Simulation summary

[DFT-PBEsol] Na2ThPbSeS3 (Pm, No. 6): electron effective mass = 0.86 m_e
[DFT (LDA)] manganese aluminum boride MAB phase, +2% (001) biaxial strain: magnetic moment = 0.15 μB/atom
[DFT-PBEsol] Mg3Sc2Au2Zn (P-4m2): volume = 18.2 Å³/atom
[PET-MAD-S 1.6 (machine-learned potential)] Ca2AgAu5Ga4 (Immm): bulk modulus = 84 GPa
[DFT-r2SCAN] RbKS (F-43m) (remark: without LO-TO splitting): highest zone-center phonon = 156 cm-1
[DFT-PBEsol] Cs2Cu2Cl2IBr (Amm2): electron effective mass = 0.30 m_e
[vdW-DF2] RuRh5 (P2/m, No. 10): computed band gap = 0.00 eV
[Stillinger-Weber (force field)] Cd2ZnS2Te (I-4m2, No. 119): lowest optical phonon at the zone centre (negative if imaginary) = 73.35 cm⁻¹
[DFT-r2SCAN] Pd4S (P-421c), +1.2% uniaxial strain along [100] (remark: without LO-TO splitting): highest zone-center phonon = 309 cm-1
[BEEF-vdW] Fe2CoGe (P4/mmm), +1% biaxial strain in the (100) plane: volume = 12.0 Å³/atom
[HSE06+BSE] zircon-type hafnium silicate, under uniaxial strain of -2% in the [110] direction: binding energy of the lowest direct exciton = 1.008 eV, energy of the lowest bright exciton = 6.629 eV, refractive index at 589 nm with excitons = 2.014
[DFT-PBEsol] RbAgPtF6 (P312, No. 149) (remark: without LO-TO splitting): highest zone-center phonon = 566 cm-1
[DFT-PBEsol] cesium tellurate (I4/mmm, No. 139): volume = 18.0 Å³/atom
[DFT-HSE06] cubic Hf3N4 (I-43d) (remark: without LO-TO splitting): highest zone-center phonon = 708 cm-1
[rev-vdW-DF2] AlBAsSb (R3m, No. 160) (remark: doubtful: the cell's symmetry or starting geometry may have kept it from a lower structure): density of states within about 0.2 eV of the Fermi level = 0.174 states/eV per atom, mean Fermi velocity = 3.893 10⁵ m/s
[DFT-HSE06] Y4Al3N7 (R3m): computed band gap = 1.19 eV
[DFT (LDA)] SnSc4S7 (P-3m1, No. 164): formation energy = -1.80 eV/atom
[HSE12s] NaZnAsO4 (I-4): computed band gap = 5.47 eV
[DFT-PBEsol] FeCo2PtN (P4/mmm, No. 123): lowest optical phonon at the zone centre (negative if imaginary) = 113.3 cm⁻¹
[DFT-HSE06] rock salt calcium oxide, +0.8% (111) biaxial strain: computed band gap = 5.23 eV [experimental value: unstrained CaO (Fm-3m): band gap = 6.9 eV (direct, optical)]
[DFT-PBEsol] Pb3Sn2SeTe4 (I4mm, No. 107), P = 3 GPa: lowest optical phonon at the zone centre (negative if imaginary) = 18.59 cm⁻¹
[LAK] NaLiSeO4 (F-43m): formation energy = -1.40 eV/atom
[DFT-HSE06] Au5Sn (R32), +1.5% uniaxial strain along [0001]: volume = 18.5 Å³/atom [experimental value: unstrained Au5Sn (R32): volume = 17.88 Å³/atom (diffraction)]
[DFT-HSE06] MgY2ScN (P4/mmm, No. 123) (remark: doubtful: it includes the strain energy of another functional's geometry): formation energy = -0.84 eV/atom
[rSCAN] L12 Ni3Ge (Pm-3m, No. 221), (111) biaxial strain, ε∥ = -4.5%, ε⊥ = 0 (remark: doubtful: the average over energy may be far from the value at the Fermi level itself, and can even change the other way): density of states within about 0.2 eV of the Fermi level = 0.505 states/eV per atom
[SCAN+rVV10] AgCoP (F-43m, No. 216): volume = 15.1 Å³/atom
[DFT-r2SCAN] TiSi3C4 (R3m, No. 160), P = 4 GPa: change in volume = -1.839 %
[DFT (LDA)] TaWS2Se2 (P3m1, No. 156), +3% (0001) biaxial strain: density of states within about 0.2 eV of the Fermi level = 0.465 states/eV per atom
[rVV10] TaHfS3Se (P3m1, No. 156) (remark: without LO-TO splitting): highest zone-center phonon = 333 cm-1
[DFT-PBEsol] BeZn3Te4 (P-43m, No. 215), -1.5% (001) biaxial strain (remark: doubtful: two programs disagree under PBEsol): lowest optical phonon at the zone centre (negative if imaginary) = 45.24 cm⁻¹
[HSE12s] V2Ag (Fmmm, No. 69): density of states within about 0.2 eV of the Fermi level = 0.511 states/eV per atom, mean Fermi velocity = 4.323 10⁵ m/s
[DFT-PBEsol] CsRbAu2 (P4/mmm, No. 123): volume = 34.3 Å³/atom